Computed values

A neutral Si vacancy in cubic CuIrRhSi [F-43m, no. 216] (cell size N_atoms = 32) was studied in SCAN+rVV10 (remark: doubtful: the average over energy may be far from the value at the Fermi level itself, and can even change the other way), where its density of states within about 0.4 eV of the Fermi level equals 0.700 states/eV per atom. Within DFT-PBEsol, trigonal CrF6Tl2 [P-3m1, no. 164] is found to have a volume of 15.5 Å³ per atom. hexagonal AgGeSc [P-62m, no. 189] was studied in TM (remark: doubtful: it includes the strain energy of another functional's geometry), where its energy of formation equals -0.63 eV per atom. Ni-site Ir in cubic trinickel silicide (Ni3Si) [Pm-3m, no. 221] (site fraction 1/24) was studied in DFT-HSE06, where its substitution energy equals 0.18 eV. Within DFT-r2SCAN, the (100) facet of tetragonal AlFe2 [I4/mmm, no. 139] (thickness t = 5.7 Å) is found to have a work function of 3.75 eV. Within DFT (LDA), the (11-20) surface of YScCSe [R3m] (7.1 Å film) is found to have an electron affinity of 2.96 eV. Within PBEsol+D3(BJ), quartz (silicon dioxide) [P3221, no. 154] is found to have a calculated smallest direct gap of 6.158 eV. When SiO2 (P42/mnm) is measured, the optical gap is 8.75 eV (single crystal, 290 K, optical absorption threshold). Within r²SCAN+D3(BJ)+SOC, Sc3RhAl3Sn2 [P-62m] (remark: doubtful) is found to have a density of states within about 0.2 eV of the Fermi level of 0.289 states/eV per atom. The (110) facet of monoclinic C3Sc2W2 [C2/m, no. 12] (thickness t = 9.1 Å) was studied in vdW-DF3-opt1 (remark: doubtful: it includes the strain energy of another functional's geometry), where its surface energy equals 2.74 J/m². triclinic Bi3Ge2O10Sb [P1, no. 1] was studied in DFT-r2SCAN, where its energy of mixing from Bi2GeO5 and Sb2GeO5 in the Cmc21 structure equals 3.314 meV/atom. monoclinic AgBi2FS3 [P21/m, no. 11] was studied in DFT-r2SCAN, where its energy of formation equals -0.75 eV per atom. Within GFN1-xTB (tight binding), a neutral Si vacancy (site 11 of 15) in trigonal Si15Sn [P3m1, no. 156] (cell size N_atoms = 64) is found to have a density of states within about 0.4 eV of the Fermi level of 0.159 states/eV per atom. Within BEEF-vdW, the (11-20) surface of SrCaSi4 [P-3m1] (3.9 Å film) is found to have an ionization potential of 4.04 eV. cubic FeGaRhRu [F-43m, no. 216] was studied in DFT-PBEsol, where its energy of formation equals -0.27 eV per atom. Within MACE-MPA-0 (machine-learned potential), the (010) facet of monoclinic CdSSeZn [Pm, no. 6] (thickness t = 6.0 Å) is found to have a surface energy of 0.28 J/m². A neutral Zn vacancy in orthorhombic CsKSnZn [Ama2, no. 40] (32-atom host supercell, chemical potentials taken from the elemental phases) was studied in SevenNet-l3i5 (machine-learned potential), where its defect formation energy equals 0.44 eV. A (010)-oriented slab of CoFe2Pt3 (t_film ≈ 11 Å, surface ∥ parent {110}_tet, Mn replacing the outermost Fe) was studied in DFT-PBEsol, where its density of states within about 0.2 eV of the Fermi level equals 0.942 states/eV per atom, its spin polarisation near the Fermi level equals -50.67 % and its largest spin moment on one atom equals 4.007 μB. Neutral O at an interstitial site in monoclinic HfN5Ti3V [Cm, no. 8] (cell size N_atoms = 30) was studied in DFT-r2SCAN, where its density of states within about 0.4 eV of the Fermi level equals 0.381 states/eV per atom. Mg-site Zn (site 5 of 5) in hexagonal CoMg15 [P-6m2, no. 187] (site fraction 1/45) was studied in r²SCAN+rVV10 (remark: doubtful), where its density of states within about 0.4 eV of the Fermi level equals 0.347 states/eV per atom and its net spin moment of the cell equals 5.422 μB. Y substituting for Bi in rhombohedral Bi2Se3 [R-3m] (1 in 14) was studied in rVV10, where its substitution energy equals -3.58 eV. Within MS-B86bl, a neutral Ir vacancy in IrNiSi [P4/nmm] (24-atom cell) is found to have a density of states within about 0.4 eV of the Fermi level of 0.705 states/eV per atom. rhombohedral CdInSbSe [R3m, no. 160] was studied in PET-OMat-S (machine-learned potential), where its energy of formation equals -0.34 eV per atom. Within DFT-r2SCAN, the (110) surface of Zr5C2N3 [I4/mmm] (9.2 Å film) is found to have a density of states within about 0.2 eV of the Fermi level of 0.204 states/eV per atom. rhombohedral Hg2MgTe4Zn [R3m, no. 160] was studied in DFT-PBEsol, where its lowest optical phonon at the zone centre (negative if imaginary) equals 18.64 cm⁻¹.